Simulation summary

Q: What does r2SCAN shifted to the HSE06 gap give for TiSi2O6 in No. 61?
A: The long-wavelength refractive index is 1.81, the ε∞ is 3.26, the 589 nm refractive index is 1.84, the double refraction at long wavelengths is 0.076, the refractive-index anisotropy at 589 nm is 0.086 and the Abbe value is 33.

Q: What does r2SCAN+rVV10 shifted to the HSE06 gap give for Rb3Pb2NpS6 in C2/m?
A: The long-wavelength refractive index is 2.50, the ε∞ is 6.24, the 589 nm refractive index is 2.74, the double refraction at long wavelengths is 0.316, the refractive-index anisotropy at 589 nm is 0.416 and the absorption threshold for vertical transitions at α = 1 μm⁻¹ is 1.51 eV.

Task: estimate the r2SCAN shifted to the HSE06 gap + SOC result for RaSbO2At in No. 63.
Answer: long-wavelength refractive index 2.15, ε∞ 4.63, 589 nm refractive index 2.25, double refraction at long wavelengths 0.071, refractive-index anisotropy at 589 nm 0.067 and Abbe value 15

Task: estimate the r2SCAN+rVV10 shifted to the HSE06 gap result for AgGaSiSe4 in No. 82.
Answer: long-wavelength refractive index 2.62, ε∞ 6.86, 589 nm refractive index 2.82, double refraction at long wavelengths 0.039, refractive-index anisotropy at 589 nm 0.033 and Abbe value 9.5

Q: What does r2SCAN+rVV10 shifted to the HSE06 gap give for Rb2NaPaTe4 in P2/m?
A: The long-wavelength refractive index is 2.46, the ε∞ is 6.07, the 589 nm refractive index is 2.78, the double refraction at long wavelengths is 0.286, the refractive-index anisotropy at 589 nm is 0.426 and the absorption threshold for vertical transitions at α = 1 μm⁻¹ is 1.83 eV.

Task: estimate the r2SCAN+U+rVV10 shifted to the HSE06 gap result for TlCaCo2Br8 in No. 2.
Answer: long-wavelength refractive index 2.44, ε∞ 5.96, 589 nm refractive index 1.84, double refraction at long wavelengths 0.691, refractive-index anisotropy at 589 nm 0.285 and absorption threshold for vertical transitions at α = 1 μm⁻¹ 0.70 eV

Task: estimate the r2SCAN+U shifted to the HSE06 gap result for FrMn4O8 in C2/m.
Answer: long-wavelength refractive index 2.05, ε∞ 4.21, 589 nm refractive index 2.21, double refraction at long wavelengths 0.417, refractive-index anisotropy at 589 nm 0.613 and absorption threshold for vertical transitions at α = 1 μm⁻¹ 2.28 eV

Q: What does r2SCAN shifted to the HSE06 gap give for Na2AgNbS4 in I-42m?
A: The long-wavelength refractive index is 2.51, the ε∞ is 6.28, the 589 nm refractive index is 2.79, the double refraction at long wavelengths is 0.141, the refractive-index anisotropy at 589 nm is 0.089 and the absorption threshold for vertical transitions at α = 1 μm⁻¹ is 2.44 eV.

Q: What does r2SCAN+rVV10 shifted to the HSE06 gap give for Cs3ScPu2Te6 in C2/m?
A: The long-wavelength refractive index is 2.44, the ε∞ is 5.93, the 589 nm refractive index is 2.73, the double refraction at long wavelengths is 0.192, the refractive-index anisotropy at 589 nm is 0.410 and the absorption threshold for vertical transitions at α = 1 μm⁻¹ is 2.07 eV.

Q: What does r2SCAN+rVV10 shifted to the HSE06 gap give for RbTl2InCl6 in No. 148?
A: The long-wavelength refractive index is 1.82, the ε∞ is 3.31, the 589 nm refractive index is 1.86, the double refraction at long wavelengths is 0.004, the refractive-index anisotropy at 589 nm is 0.004 and the Abbe value is 29.

Experiment gives SrO (Fm-3m) a refractive index of 1.87 (rock-salt, at 589 nm) and an electronic permittivity of 3.46.
Task: estimate the r2SCAN shifted to the HSE06 gap result for rock-salt SrO in Fm-3m.
Answer: long-wavelength refractive index 1.82, ε∞ 3.33, 589 nm refractive index 1.86, Abbe value 37, absorption threshold for vertical transitions at α = 1 μm⁻¹ 4.89 eV and calculated onset–gap separation (E_onset − E_gap) 0.10 eV

Task: estimate the r2SCAN shifted to the HSE06 gap result for Ca3Al2N4 in C2/m.
Answer: long-wavelength refractive index 2.18, ε∞ 4.76, 589 nm refractive index 2.29, double refraction at long wavelengths 0.110, refractive-index anisotropy at 589 nm 0.153 and absorption threshold for vertical transitions at α = 1 μm⁻¹ 2.76 eV

Q: What does r2SCAN+U shifted to the HSE06 gap give for ScInW2O8 in No. 164?
A: The long-wavelength refractive index is 1.92, the ε∞ is 3.67, the 589 nm refractive index is 1.97, the double refraction at long wavelengths is 0.029, the refractive-index anisotropy at 589 nm is 0.024 and the Abbe value is 26.

Q: What does r2SCAN+rVV10 shifted to the HSE06 gap give for Mg4CdTe5 in No. 156?
A: The long-wavelength refractive index is 2.33, the ε∞ is 5.45, the 589 nm refractive index is 2.50, the double refraction at long wavelengths is 0.013, the refractive-index anisotropy at 589 nm is 0.001 and the absorption threshold for vertical transitions at α = 1 μm⁻¹ is 2.50 eV.

Task: estimate the r2SCAN+rVV10 shifted to the HSE06 gap result for ZnInGaTe4 in No. 82.
Answer: long-wavelength refractive index 2.97, ε∞ 8.82, 589 nm refractive index 3.56, double refraction at long wavelengths 0.063, refractive-index anisotropy at 589 nm 0.133 and absorption threshold for vertical transitions at α = 1 μm⁻¹ 1.92 eV

Task: estimate the r2SCAN shifted to the HSE06 gap result for Ba3Ga2SnO8 in P-3m1.
Answer: long-wavelength refractive index 1.90, ε∞ 3.60, 589 nm refractive index 1.93, double refraction at long wavelengths 0.075, refractive-index anisotropy at 589 nm 0.080 and Abbe value 35

Q: What does r2SCAN+rVV10 shifted to the HSE06 gap give for RbTlSrCl6 in No. 163?
A: The long-wavelength refractive index is 1.70, the ε∞ is 2.89, the 589 nm refractive index is 1.74, the double refraction at long wavelengths is 0.014, the refractive-index anisotropy at 589 nm is 0.015 and the Abbe value is 23.

Task: estimate the r2SCAN shifted to the HSE06 gap result for Sr3O2(PO4) in No. 36.
Answer: long-wavelength refractive index 1.84, ε∞ 3.38, 589 nm refractive index 2.12, double refraction at long wavelengths 0.512, refractive-index anisotropy at 589 nm 1.136 and absorption threshold for vertical transitions at α = 1 μm⁻¹ 2.52 eV

Task: estimate the r2SCAN+rVV10 shifted to the HSE06 gap result for Bi4(P2Se6)3 in P-1.
Answer: long-wavelength refractive index 3.10, ε∞ 9.64, 589 nm refractive index 3.67, double refraction at long wavelengths 0.080, refractive-index anisotropy at 589 nm 0.159 and absorption threshold for vertical transitions at α = 1 μm⁻¹ 2.23 eV

Task: estimate the r2SCAN shifted to the HSE06 gap result for La3UO6Cl3 in No. 176.
Answer: long-wavelength refractive index 2.09, ε∞ 4.37, 589 nm refractive index 2.15, double refraction at long wavelengths 0.041, refractive-index anisotropy at 589 nm 0.046 and Abbe value 24

Task: estimate the r2SCAN shifted to the HSE06 gap result for Ca4ZnO5 in No. 79.
Answer: long-wavelength refractive index 1.88, ε∞ 3.54, 589 nm refractive index 1.92, double refraction at long wavelengths 0.011, refractive-index anisotropy at 589 nm 0.011 and Abbe value 37

Task: estimate the r2SCAN shifted to the HSE06 gap result for tetragonal copper nitroprusside (CuFe(NO)(CN)5).
Answer: long-wavelength refractive index 1.63, ε∞ 2.66, 589 nm refractive index 1.66, double refraction at long wavelengths 0.139, refractive-index anisotropy at 589 nm 0.163 and Abbe value 27

Task: estimate the r2SCAN+U shifted to the HSE06 gap result for ZnFeGeO4 in P4122.
Answer: long-wavelength refractive index 1.96, ε∞ 3.83, 589 nm refractive index 2.00, double refraction at long wavelengths 0.007, refractive-index anisotropy at 589 nm 0.006 and absorption threshold for vertical transitions at α = 1 μm⁻¹ 3.52 eV

Experimentally, CaSO4 (anhydrite, Cmcm) has an electronic permittivity of 2.5 (polycrystal, at optical frequencies) and a size of the birefringence of 0.044 (at 589 nm, gamma minus alpha). Experimentally, CaSO4 (orthorhombic, Cmcm) has a refractive index of 1.569 (single value listed).
Q: What does r2SCAN shifted to the HSE06 gap give for barite-type CaSO4 in No. 62?
A: The long-wavelength refractive index is 1.67, the ε∞ is 2.78, the 589 nm refractive index is 1.68, the double refraction at long wavelengths is 0.023, the refractive-index anisotropy at 589 nm is 0.024 and the Abbe value is 79.